* CHP5O3 (Cc): HSE06+D3 mean atomic volume 14.3 Å3/atom
* monoclinic C<sub>10</sub>H<sub>4</sub>N<sub>2</sub>S<sub>2</sub> (P2<sub>1</sub>/c): r²SCAN+D3(BJ) mean atomic volume 12.2 Å3/atom; vs measured: volume 12.86 Å³/atom (293 K, diffraction)
* cubic ZrP<sub>12</sub> (Fm-3m): DFT (LDA) mean atomic volume 18.5 Å3/atom
* monoclinic BaV<sub>3</sub>O<sub>8</sub> (P2<sub>1</sub>/m): DFT-r2SCAN mean atomic volume 13.5 Å3/atom
* monoclinic Ca<sub>2</sub>CuGe<sub>2</sub> (C2/m), uniaxial strain ε = -1% along [100]: DFT-PBEsol mean atomic volume 20.6 Å3/atom
* trigonal InSc<sub>3</sub>N<sub>3</sub>Sb (P3m1): r²SCAN+rVV10 mean atomic volume 18.8 Å3/atom
* Y3NbO7 (Pnma): DFT-r2SCAN mean atomic volume 13.2 Å3/atom
* orthorhombic Mn<sub>2</sub>Fe<sub>5</sub>Pt (Imm2): MACE-MPA-0 (machine-learned potential) (remark: not the ground state) mean atomic volume 11.9 Å3/atom
* orthorhombic ZnIn<sub>2</sub>SnSb<sub>4</sub> (Amm2): DFT-PBEsol mean atomic volume 32.8 Å3/atom
* trigonal Pt<sub>2</sub>In<sub>3</sub> (P-3m1): DFT-PBEsol mean atomic volume 19.8 Å3/atom
* cubic Ba<sub>2</sub>LaNbO<sub>6</sub> (Fm-3m): DFT-PBEsol mean atomic volume 16.1 Å3/atom; vs measured: Ba2LaNbO6 (C2/m): volume 15.61 Å³/atom (300 K, diffraction)
* trigonal NaScSe<sub>2</sub> (P3m1): DFT-HSE06 mean atomic volume 25.5 Å3/atom
* rhombohedral CdGa<sub>4</sub>Sb<sub>4</sub>Se (R3m), under biaxial strain of -1.6% in the (0001) plane: N12 mean atomic volume 27.9 Å3/atom
* monoclinic SrMgO<sub>4</sub> (C2): MACE-MPA-0 (machine-learned potential) mean atomic volume 12.7 Å3/atom
* tetragonal CrPd (P4/mmm): DFT-PBEsol mean atomic volume 13.4 Å3/atom
* orthorhombic Cd<sub>2</sub>LuPt (Cmcm): r²SCAN+SOC mean atomic volume 21.1 Å3/atom